Simulation summary

DFT (PBEsol) gives In4P2AsSb (Pm, no. 6) a volume of 28.3 Å³/atom.
rev-vdW-DF2 gives 4H-Ag (P63/mmc) a volume of 17.5 Å³/atom. When it is measured, the volume is 18.04 Å³/atom (diffraction).
DFT (PBEsol) gives AlB2-type yttrium diboride (P6/mmm, no. 191) (+1.5% [1-100] uniaxial strain) a volume of 11.9 Å³/atom. Experiment gives unstrained YB2 (P6/mmm) a volume of 12.12 Å³/atom (diffraction).
SevenNet-l3i5 (machine-learned potential) gives SnSi2Ge3 (Imm2, no. 44) (uniaxial [010] strain of -3%, laterally clamped) an energy relative to the unstrained cell of 7.695 meV/atom and a uniaxial stress, positive in tension of -3.500 GPa.
DFT (PBEsol) predicts that HfZrNb2O8 (Pm, no. 6) (uniaxial [001] strain of +1.5%, laterally clamped) has a mean distance to the nearest neighbour of 2.073 Å, a shortest distance from Nb to its first shell of neighbours of 2.043 Å and a longest distance from Nb to its first shell of neighbours of 2.201 Å.
DFT (PBEsol) predicts that WMo3Ir2Pt2 (Pmm2, no. 25) (+3.6% [010] uniaxial strain) has a volume of 15.0 Å³/atom.
DFT-LDA gives Ni2Ag3Cu11 (P3m1, no. 156) a volume of 11.9 Å³/atom.
AM05 gives CaPd2Cd (Fm-3m, no. 225) a formation energy of -0.51 eV/atom.
LAK predicts that CdMg4S4Te (R3m, no. 160) has a calculated band gap of 1.31 eV.
DFT (PBEsol) gives HfZr3Ti2N6 (Cm, no. 8) (under biaxial strain of -0.5% in the (001) plane) a lattice constant a of 10.34 Å, a lattice constant b of 3.128 Å, a lattice constant c of 8.895 Å, a density of 8.039 g/cm³, a mean distance to the nearest neighbour of 2.177 Å and a shortest distance from Ti to its first shell of neighbours of 2.118 Å.
DFT (PBEsol) predicts that Pb2Cd3S4Se (Imm2, no. 44) has a longest distance from Pb to its first shell of neighbours of 2.907 Å.
DFT (PBE) gives manganese monosilicide (P63/mmc, no. 194) a formation energy of 0.24 eV/atom. Experiment gives MnSi (P213) a formation enthalpy of -14.48 kcal/mol (298 K).
MACE-MPA-0 (machine-learned potential) gives FeIrNi (Imm2, no. 44) (remark: not the ground state; without LO-TO splitting) a highest zone-center phonon frequency of 202 cm-1.
DFT (PBEsol) predicts that yttrium oxytungstate (Cmce, no. 64) (remark: doubtful) has a mean electron effective mass of 0.43 m_e.
PET-OMat-S (machine-learned potential) gives Mn2Co2PdNi3 (Pmm2, no. 25) a shear modulus (Hill average) of 71.67 GPa, a Young's modulus (Hill average) of 186.9 GPa, a Poisson's ratio (Hill average) of 0.304, a longitudinal speed of sound in a polycrystal of 5.349 km/s, a transverse speed of sound in a polycrystal of 2.839 km/s and an elastic Debye temperature of 413.6 K.
DFT (PBE) gives V6CoNi (Pm-3, no. 200) (+3% [001] uniaxial strain) a density of states within about 0.2 eV of the Fermi level of 1.065 states/eV per atom.